Computed values

According to HSE06, IrCu3 [Pmmm] has a calculated Eg of 0.00 eV. According to GGA-PBEsol, CaHOBr [P6_3mc] has a volume of 16.8 Å³/atom. According to r²SCAN, TiSn3C4 [P3m1] has a CBM effective mass of 0.67 m_0. According to DD-r2SCANH+SOC, Sr2ScNbO6 [Fm-3m] has a calculated Eg^dir of 5.120 eV. At the r²SCAN level, Au2ZnGeSe4 [I-42m] shows an electronic DOS in a window of about ±0.2 eV centered on the Fermi energy of 0.049 states/eV per atom. According to rev-vdW-DF2, Li3Cl2At [Imm2] has a minimum optical phonon frequency ω_min at the Γ point (imaginary modes negative) of 59.67 cm^-1. According to MACE-MPA-0 (machine-learned potential), Mg2MoO5 [Cmcm] has a volume of 12.4 Å³/atom. According to r2SCAN+rVV10, NaLiClBr [Pmm2] has a mixing enthalpy with respect to P-4m2 Li2ClBr and P-4m2 Na2ClBr of 10.39 meV atom⁻¹. At the HSE06 level, Ti3Cu2 [I4/mmm] (at a pressure of 8 GPa) shows a volume of 14.1 Å³/atom. According to HSE06, SrCoO6I [P312] (using the SrRhO6I cell parameters) has a calculated Eg^dir of 4.047 eV. At the GGA-PBEsol level, GePb8C [R3m] shows a minimum optical phonon frequency ω_min at the Γ point (imaginary modes negative) of 11.38 cm^-1. According to HSE06, Be3Cu5S6Se2 [P3m1] has a volume of 16.8 Å³/atom. At the GGA-PBEsol level, Zr2TiZn [P42/mmc] (remark: without LO-TO splitting) shows a highest optical phonon frequency at Γ of 265 cm^-1. According to mBJ, TaIrGe [F-43m] (+2.4% biaxial strain in the (110) plane) has a calculated Eg of 0.99 eV. As measured, unstrained TaIrGe (cubic half-Heusler (LiAlSi-type), F-43m) has a band gap of 1.64 eV (ceramic, 300 K, UV-vis diffuse reflectance). According to rev-vdW-DF2, zirconium disulphide [P6_3mc] (+3.6% strain applied along the [0001] axis) has a calculated Eg^dir of 1.601 eV. At the rMS-RPBEl level, MoPt2Zn [P4/mmm] shows a volume of 14.6 Å³/atom. According to PET-MAD-S 1.6+D3(BJ) (machine-learned potential), Cd2HgZnS4 [P3m1] has a single-crystal elastic constant C44 of 14.21 GPa, a Voigt-Reuss-Hill Poisson ratio ν_VRH of 0.380, an aggregate compressional wave velocity VP of 3.972 km s⁻¹, an isotropic aggregate VS of 1.746 km s⁻¹ and a Debye temperature derived from elastic moduli of 204.4 K. According to GGA-PBEsol, Pt4AuCuSn2 [Amm2] has a formation energy from the elements of -0.26 eV per atom. At the r2SCAN+D3(BJ)+SOC level, Na2Ga2SeTe3 [C2] shows a CBM effective mass of 0.24 m_0. According to PBEsol+DMFT, RhAg2Zn4 [I4/mmm] has a calculated Eg of 0.00 eV. According to HSE06, Al2GeO [I-42d] has an electronic DOS in a window of about ±0.2 eV centered on the Fermi energy of 0.034 states/eV per atom. According to GGA-PBEsol, ZnInAsSe [R3m] has a formation energy from the elements of -0.39 eV per atom. At the HSE06 level, ordered AgSe0.5S0.5 [Cm] (remark: doubtful: it relaxed to a cell whose proportions differ from the given one's by over 8%) shows an electronic DOS in a window of about ±0.4 eV centered on the Fermi energy of 0.166 states/eV per atom, a highest phonon frequency at q = 0 for the cell used in the calculation of 298.3 cm^-1 and a mixing enthalpy with respect to C2/m AgSe and C2/m AgS of 2.559 meV atom⁻¹. At the PET-OMat-S (machine-learned potential) level, Li2BaCaSb2 [P-3m1] shows a formation energy from the elements of -0.95 eV per atom. At the r²SCAN level, Ge5SSe3Te [R3m] (-1% biaxial strain in the (0001) plane) shows a volume of 24.0 Å³/atom. According to r²SCAN, MgCdI2 [P63/mmc] (remark: without LO-TO splitting) has a highest optical phonon frequency at Γ of 293 cm^-1. According to r2SCAN+SOC, FrAgF5 [C2/m] (+2% biaxial strain in the (010) plane, other dimensions held) has a calculated Eg of 0.00 eV. According to r²SCAN, A15 Ti3Ir [Pm-3n] has a volume of 15.6 Å³/atom. In the lab, it shows a volume of 15.64 Å³/atom (diffraction). According to r²SCAN, ordered CaGa1.5Al0.5 [Cm] has a volume of 21.3 Å³/atom. At the r²SCAN level, AuBiO2 [C2/m] (remark: doubtful) shows a hole effective mass mh* harmonically averaged over directions of 1.571 m_0. At the LDA+U level, CsNaHgS2 [I-4m2] shows a minimum optical phonon frequency ω_min at the Γ point (imaginary modes negative) of 47.35 cm^-1. According to PET-OMat-S (machine-learned potential), Mo6AlGe [Pm-3] has a G_VRH of 116.9 GPa, a VRH-averaged elastic modulus E of 298.4 GPa, a highest phonon frequency at q = 0 for the cell used in the calculation of 343.3 cm^-1, a mixing enthalpy with respect to Pm-3n Mo3Ge and Pm-3n Mo3Al of -14.89 meV atom⁻¹, a Voigt-Reuss-Hill Poisson ratio ν_VRH of 0.276 and an aggregate compressional wave velocity VP of 6.410 km s⁻¹.